Computed values

| formula | space group | system | functional | remark | result | experiment |
|---|---|---|---|---|---|---|
| La₂ZnRhSe₆ | R-3m | - | r2SCAN+rVV10 | - | V/N 25.4 A^3/atom | - |
| Ge₂WO₇ | P-1 | - | r2SCAN+rVV10 | - | calculated Eg^dir 0.91 eV | - |
| Hf₃B | Cmcm | - | r2SCAN | - | V/N 17.9 A^3/atom | - |
| SrMg₅Ge₃ | Pnma | - | r2SCAN | - | magnetic moment 0.00 Bohr magnetons per atom | - |
| Mn₂CdZn | Fm-3m | - | r2SCAN | - | crystallographic density Dx 7.41 g/cm^3; decomposition energy ΔEd (compound minus competing phases) 97 meV atom⁻¹; cohesion energy 2.22 eV/atom; DOS(EF) 0.40 per eV per atom | - |
| γ-LiV₂O₅ | - | - | r2SCAN+U | - | compression modulus 74 GPa | - |
| CoSi2Bi | P21/c | - | r2SCAN+rVV10 | - | E_form -0.26 eV/atom | - |
| ZrGe₂N₄ | P2₁/m | - | r2SCAN | - | E_form -0.64 eV/atom | - |
| zinc-blende LiF | - | (110) slab | r2SCAN+rVV10 | - | surface energy 0.68 J/m2 | LiF (Fm-3m): surface energy 0.34 J/m² (single crystal, solid-vapour) |
| NbNi₃Se₅ | P2₁/m | - | r2SCAN+rVV10 | - | maximum local moment m_max 0.66 Bohr magnetons; saturation magnetisation μ_0M_s 0.00 T; spin polarization ratio at the Fermi energy (absolute value) 0.00 %; energy of the lowest non-ferromagnetic order relative to the ferromagnetic state -13 meV per magnetic atom | - |
| Na₄MgWO₆ | C2/m | - | r2SCAN+rVV10 | - | magnetic moment 0.00 Bohr magnetons per atom | - |
| CuMgMnGaO₄ | I-4 | - | r2SCAN+U | - | E_form -1.97 eV/atom | - |
| K3Mg3Mn2Zn7P9 | Cm | - | r2SCAN | - | E_form -0.57 eV/atom | - |
| Li5Hg4PbSb3 | P-43m | - | r2SCAN+rVV10 | - | magnetic moment 0.00 Bohr magnetons per atom | - |
| YPaO₄ | I4₁/amd | - | r2SCAN | - | magnetic moment 0.00 Bohr magnetons per atom | - |
| TaMn₂Fe₆ | I4₁/amd | (110) slab | r2SCAN | - | E_vac − EF 4.03 eV | - |
| Sr₃Co₂O₅Br₂ | C2 | - | r2SCAN+U+rVV10 | - | calculated Eg^dir 1.69 eV | - |
| CuNiFeKrS₄ | P2₁/c | - | r2SCAN+rVV10 | - | magnetic moment 0.00 Bohr magnetons per atom | - |
| Fe2CoPd | Fm-3m | (110) surface | r2SCAN | - | E_vac − EF 4.66 eV | - |
| WOI₂ | C2/m | - | r2SCAN+rVV10 | the magnetic order is undecided | maximum local moment m_max 0.25 Bohr magnetons; saturation magnetisation μ_0M_s 0.00 T; spin polarization ratio at the Fermi energy (absolute value) 0.00 %; energy of the lowest non-ferromagnetic order relative to the ferromagnetic state -2 meV per magnetic atom | - |
| FeSb₂ | Pnnm | - | r2SCAN | - | V/N 21.1 A^3/atom | volume 20.32 Å³/atom (diffraction) |
| Nb₉O₂₁(AsO₄) | I-4 | - | HSE06 | - | calculated electronic band gap 3.74 eV | - |
| V4PoTe3 | Pmm2 | - | r2SCAN+rVV10 | - | maximum local moment m_max 2.53 Bohr magnetons; saturation magnetisation μ_0M_s 0.00 T; energy of the lowest non-ferromagnetic order relative to the ferromagnetic state -154 meV per magnetic atom | - |
| YCrS3 | Pnma | (100) surface | r2SCAN+rVV10 | - | surface energy 1.09 J/m2 | - |